## RbSrCl3 in Pnma
r²SCAN results
remark: doubtful
hole mass (harmonic mean over directions): 1.742 m_e

## tetragonal Rb2MnCl5Br in #107, point defect Va_Mn⁰, 36-atom cell
PBEsol+DMFT results
largest lasting moment of a d shell in the paramagnet: 3.295 μB
largest instantaneous moment of a d shell: 3.502 μB

## monoclinic Ga2Al4As3Sb3 in #6, point defect Va_As⁰ (site 2 of 3), 24-atom cell
TASK results
calculated gap between filled and empty levels: 0.000 eV

## tetragonal Cr2AgS4 (chromium silver sulfide) in #141
r²SCAN results
lattice constant a: 7.172 Å
lattice constant c: 10.14 Å

## tetragonal intermetallic Ru2PtNiAl4 in #123
GGA-PBEsol results
density of states within about 0.4 eV of the Fermi level: 0.335 states/eV per atom

## Co4CuAl5 in P4/mmm, Sn substituting for Al (site 1 of 3), 4% Sn
BEEF-vdW results
density of states within about 0.4 eV of the Fermi level: 0.478 states/eV per atom

## rhombohedral intermetallic Zr3Ir4 in #148, point defect Zn_Ir (14-fold site), 1 in 16
r²SCAN results
density of states within about 0.4 eV of the Fermi level: 0.589 states/eV per atom

## orthorhombic BaS3 (barium sulfide) in #41
PBEsol+D3 results
volume: 26.5 Å³ per atom
lab value: BaS3 (P21212): volume = 24.16 Å³/atom (diffraction)

## hexagonal Sc2TeS in #194, (11-20) slab, 3.8 Å film
GGA-PBEsol results
work function: 3.88 eV

## rhombohedral intermetallic Pt2PdIn4 in #166, (10-11) slab, 10.8 Å film
HISS results
remark: doubtful: the k-mesh, or the interpolation on it, may be too coarse
density of states within about 0.2 eV of the Fermi level: 0.334 states/eV per atom

## tetragonal intermetallic LaIrSn3 in #107
optPBE-vdW results
remark: doubtful: it includes the strain energy of another functional's geometry
formation energy: -0.54 eV per atom

## tetragonal intermetallic Hf3Ru2Ir in #123, (101) slab, 9.2 Å film
GGA-PBEsol results
density of states within about 0.2 eV of the Fermi level: 0.615 states/eV per atom

## TiPdGe in P-62m, Sb substituting for Pd, 11.1% Sb
GGA-PBEsol results
density of states within about 0.4 eV of the Fermi level: 0.691 states/eV per atom

## HfZrIr2Ni2 in Pm
PBEsol+DMFT results
largest lasting moment of a d shell in the paramagnet: 0.106 μB
largest instantaneous moment of a d shell: 1.037 μB
mass enhancement of the quasiparticles: 1.254

## tetragonal NpAsTe in #129, (100) slab, 4.1 Å film
GGA-PBEsol results
net magnetic moment: 1.23 μB per atom

## triclinic intermetallic Ag7Cu2 in #2, (100) slab, 14.4 Å film
MACE-MPA-0 (machine-learned potential) results
remark: doubtful: a label or description may not fit the structure that was computed
surface energy: 0.92 J/m²